Formula, Symmetry, Case, expt., Method, Remark, Cell volume per atom [Å³/atom]
Bi3InS6, "Cmc21, #36", -, -, r2SCAN, -, 25.6
Ta2Nb5, "I4/mmm, #139", under biaxial strain of +1% in the (001) plane, -, PET-MAD-S 1.6 (machine-learned potential), -, 18.3
Cu3AsTe4, "Pmn21, #31", -, -, PBEsol, -, 25.8
BaAgPO4, P-42c, -, -, SevenNet-0 (machine-learned potential), -, 20.8
Ga2CO, "R-3m, #166", -, -, PBEsol, -, 11.0
Mg2RuCu, "P4/mmm, #123", under biaxial strain of +3% in the (110) plane, -, r2SCAN-L, -, 15.5
HfBi, "P213, #198", -, -, r2SCAN, -, 23.9
Hf2PdS6, P-1, -, -, r2SCAN+D3(BJ), -, 20.5
TaTiSi3C5, "Cm, #8", +1% uniaxial deformation along [001], -, PET-OMAD-S (machine-learned potential), -, 11.7
HfZrNb2O8, "Cm, #8", -, -, r2SCAN, -, 13.2
ZnIn4P4S, "R3m, #160", -, -, PBEsol, -, 24.3
RbFeF6, "R-3, #148", -, -, MS1, -, 15.9
C4Br4S3, "P-1, #2", under biaxial strain of +1.5% in the (010) plane, -, r2SCAN+D3(BJ)-ATM, -, 23.5
Sc2OsAu, "P4/mmm, #123", -, -, OFR2, -, 17.6
Sc3Te2Se2, "C2/m, #12", -, -, r2SCAN, -, 25.4
CaMgSn2Al, I-4m2, -, -, PBEsol, -, 25.3
C2F6Zn, "P21/c, #14", at 2 GPa, -, r2SCAN+D3(BJ), -, 11.5
Sc3Ni2Cu, "P-3m1, #164", under biaxial strain of -0.8% in the (0001) plane, -, HSE06, -, 16.1
Zn2NF, "Fd-3m, #227", -, -, PBEsol, -, 10.9
CrB-type ScSi, Cmcm, +3% biaxial strain in the (100) plane, -, WC, -, 18.4
InGaAl3Sb5, "R3m, #160", "R3m ordering, 29% unlike pairs", -, PET-MAD-S 1.6 (machine-learned potential), -, 30.4
CrB-type VB, "Cmcm, #63", -1.5% uniaxial deformation along [010], unstrained VB (Cmcm): volume 9.43 Å³/atom (diffraction), PET-OMAD-S (machine-learned potential), -, 8.8
Ti5Ni3Pd3Al, Imm2, at 9 GPa, -, EAM (force field), doubtful: it relaxed to a cell whose proportions differ from the given one's by over 8%, 14.5
CoPt2Cu2, P-3m1, -2.4% uniaxial strain along [0001], -, PET-OMat-S (machine-learned potential), -, 13.3